DFT (PBEsol) run on Co₂W [#12], at 3 GPa finished: cell volume per atom = 11.7 Å3/atom
SevenNet-0 (machine-learned potential) run on Ba2SrO3 [Immm], Immm order finished: cell volume per atom = 20.6 Å3/atom
r2SCAN meta-GGA run on TiSn₂O₄ [#135] finished: cell volume per atom = 15.5 Å3/atom
DFT (PBEsol) run on Tl₂LaNaI₆ [#146] finished: cell volume per atom = 43.5 Å3/atom
r2SCAN meta-GGA run on SnCd₄Se₅ [#166] finished: cell volume per atom = 23.8 Å3/atom
DFT (PBEsol) run on CaB₂O₄ [#66] finished: cell volume per atom = 9.6 Å3/atom; vs measured: CaB2O4 (Pccn): volume 10.35 Å³/atom (diffraction)
rev-vdW-DF2 run on SrBaSbCl [#160] finished: cell volume per atom = 37.7 Å3/atom
PBEsol+D3(BJ) run on CsHg2InTe4 [I222] (remark: doubtful: it relaxed to a cell whose proportions differ from the given one's by over 8%) finished: cell volume per atom = 34.7 Å3/atom
r²SCAN+D3(BJ) run on C50H60N4S2 [P-1] finished: cell volume per atom = 9.0 Å3/atom; vs measured: volume 9.71 Å³/atom (293 K, diffraction)
rev-vdW-DF2 run on GeAs₄STe₆ [#164] finished: cell volume per atom = 26.8 Å3/atom
r2SCAN meta-GGA run on CdHf₃C₂ [#194] finished: cell volume per atom = 15.8 Å3/atom
MACE-MPA-0 (machine-learned potential) run on Nb₂C [#164], under biaxial strain of +1.5% in the (101̄0) plane finished: cell volume per atom = 14.2 Å3/atom
DFT (PBEsol) run on Co₂RhSc₃ [#139], at 1.5 GPa finished: cell volume per atom = 15.0 Å3/atom
DFT (PBEsol) run on Ge₃O₄ [#55] finished: cell volume per atom = 12.9 Å3/atom
r2SCAN meta-GGA run on In₄Cu₄Se₇S [#44], -3.6% [010] uniaxial strain finished: cell volume per atom = 23.8 Å3/atom
rev-vdW-DF2 run on SnNbSSe₃ [#8] finished: cell volume per atom = 24.2 Å3/atom
rev-vdW-DF2 run on Bi₄Pb₄Se₅Te₅ [#6], under biaxial strain of +0.8% in the (001) plane finished: cell volume per atom = 32.0 Å3/atom
PET-OMat-S+D3(BJ) (machine-learned potential) run on C₁₆H₈N₂ [#2], at 2 GPa finished: cell volume per atom = 9.1 Å3/atom; vs measured: C16H8N2 (P-1) at ambient pressure: volume 10.40 Å³/atom (293 K, diffraction)
HSE06 hybrid DFT run on CuRhMg₅ [#123] finished: cell volume per atom = 19.2 Å3/atom
HSE06 hybrid DFT run on Li2RhGa [F-43m], -1.2% biaxial strain in the (001) plane finished: cell volume per atom = 13.1 Å3/atom; vs measured: unstrained Li2RhGa (F-43m): volume 13.72 Å³/atom (diffraction)
DFT (PBEsol) run on BiCs₃O₄ [#44] finished: cell volume per atom = 27.3 Å3/atom
r2SCAN meta-GGA run on Zr₃SnPb₂O₉ [#123] finished: cell volume per atom = 14.4 Å3/atom
r2SCAN meta-GGA run on PdPtSi [#38], -1.5% [100] uniaxial strain finished: cell volume per atom = 14.3 Å3/atom
MACE-MPA-0 (machine-learned potential) run on infinite-layer nickelate NiGdO₂ finished: cell volume per atom = 12.3 Å3/atom
PET-OMat-S (machine-learned potential) run on AlTi₄GeC₂ [#187] finished: cell volume per atom = 13.7 Å3/atom
DFT (PBEsol) run on ZnCdNa₂F₆ [#225] finished: cell volume per atom = 14.5 Å3/atom
WC run on PdLa₂As₂ [#194], at 1 GPa finished: cell volume per atom = 24.4 Å3/atom
r2SCAN meta-GGA run on Ti₂WZr₂C₅ [#166], ordered R3̄m structure with 0% unlike-atom pairs finished: cell volume per atom = 11.3 Å3/atom
N12 run on Zr2PbP [P63/mmc] finished: cell volume per atom = 21.0 Å3/atom
HSE06 hybrid DFT run on PtLa₄O₈ [#65] finished: cell volume per atom = 14.4 Å3/atom
PET-MAD-S 1.6 (machine-learned potential) run on Ti5Cd3 [Cmmm] finished: cell volume per atom = 18.1 Å3/atom
DFT (PBEsol) run on GaAl₃S₄Te₂ [#8] finished: cell volume per atom = 25.0 Å3/atom